First-principles data

Compound	Symmetry	Method	Formation energy per atom [eV atom⁻¹]	lab value
bismuth selenide Bi3Se4	R-3m, no. 166	r²SCAN	-0.33	formation enthalpy -204.5 kJ/mol, or -0.3028 eV/atom (powder, 298 K, EMF of concentration cells)